Calculated properties

Co2P2O7·2H2O in P2_1/c, #14 was studied in DFT-HSE06, where its calculated E_g^dir equals 4.88 eV. Within DFT-HSE06, PuCa2K3O6 in C2/m, #12 is found to have a calculated E_g^dir of 3.19 eV. In2CoGeO6 in R3, #146 was studied in DFT-HSE06, where its calculated E_g^dir equals 2.57 eV. C6H17AsN2O5 in P-1, #2 was studied in DFT-HSE06, where its calculated E_g^dir equals 5.62 eV and its calculated band gap with SOC equals 5.59 eV. Within DFT-HSE06, PtAu2F8 in P-1 is found to have a calculated E_g^dir of 1.42 eV, a calculated band gap with SOC of 1.41 eV and a calculated min. direct gap (incl. SOC) of 1.45 eV. BiY3S6 in P2_1/m, #11 was studied in DFT-HSE06, where its calculated E_g^dir equals 2.65 eV, its calculated band gap with SOC equals 2.03 eV and its calculated min. direct gap (incl. SOC) equals 2.08 eV. C12H22ClNO4 in P2_1, #4 was studied in DFT-HSE06, where its calculated E_g^dir equals 6.33 eV and its calculated band gap with SOC equals 6.30 eV. Within DFT-r2SCAN, Ca3Al3NbSi2O14 in P321 is found to have a calculated E_g^dir of 4.55 eV. Measurements on SnNb2O6 (C2/c) find a band gap of 2.4 eV. Within DFT-r2SCAN, tin niobate in R3, #146 is found to have a calculated E_g^dir of 2.54 eV and a calculated band gap with SOC of 2.52 eV. Within DFT-HSE06, Rh3Ag2O8 in C2/m, #12 is found to have a calculated E_g^dir of 0.61 eV. WLuBa2O6 in R-3m, #166 was studied in DFT-HSE06, where its calculated E_g^dir equals 1.32 eV. RbNa(BF4)2 in R-3m was studied in DFT-HSE06, where its calculated E_g^dir equals 10.62 eV and its calculated band gap with SOC equals 10.54 eV. Within DFT-HSE06, BaLaIrO6 in P312 is found to have a calculated E_g^dir of 0.44 eV. Within DFT-HSE06, fluoranil in P2_1/c, #14 is found to have a calculated E_g^dir of 2.77 eV and a calculated band gap with SOC of 2.74 eV. double perovskite Ba2YSbO6 in Fm-3m was studied in DFT-HSE06, where its calculated E_g^dir equals 5.73 eV, its calculated band gap with SOC equals 5.73 eV and its calculated min. direct gap (incl. SOC) equals 5.73 eV. Within DFT-HSE06, ScAgCaSe3 in P2_1/m, #11 is found to have a calculated E_g^dir of 1.44 eV and a calculated band gap with SOC of 1.28 eV.